When Mn2NaO4 (Cmcm) is calculated with r2SCAN+U, the net moment is 0.0 μB/atom.
We ran r2SCAN+U on CoV2O6 (I4/mmm) and found that its largest atomic moment is 2.49 μB, its magnetisation is 0.00 T and its lead of parallel spins over the best other order is -13.8 meV per magnetic atom. Measurements on CoV2O6 (C2/m) find an ordered moment of 4.77 μB (for Co, including a large orbital part, at 4 K, by neutron diffraction, on a powder). Measurements on CoV2O6 (P-1) find a saturation moment per atom of 0.3222 μB (powder, in a saturating field, 2 K, magnetisation isotherm).
When NiPr2O4 (I4/mmm) is calculated with r2SCAN+U (remark: 4f moments left out), the largest atomic moment is 1.59 μB, the magnetisation is 0.00 T and the lead of parallel spins over the best other order is -147 meV per magnetic atom.
When Cs4Au2CNCl (Cm) is calculated with r2SCAN+rVV10, the net moment is 0.0 μB/atom.
When Co4FeTiSi2 (I4_1/amd) (double counting: fixed, kelvin: 600) is calculated with PBEsol+DMFT at 600 K with a fixed double counting, paramagnetic, the paramagnet's gap by DMFT is 0.0 eV, the paramagnet's largest lasting local moment along one axis by DMFT is 2.5 μB and the largest instantaneous local moment along one axis by DMFT is 2.67 μB.
We ran PBE on Rh2ScSb (Fm-3m) and found that its net moment is 0.0 μB/atom.
We ran r2SCANh on chalcopyrite SnZnP2 and found that its volume is 23 Å³/atom.
When BeOsSi (I4mm) is calculated with r2SCAN, the energy of formation is -0.5 eV/atom.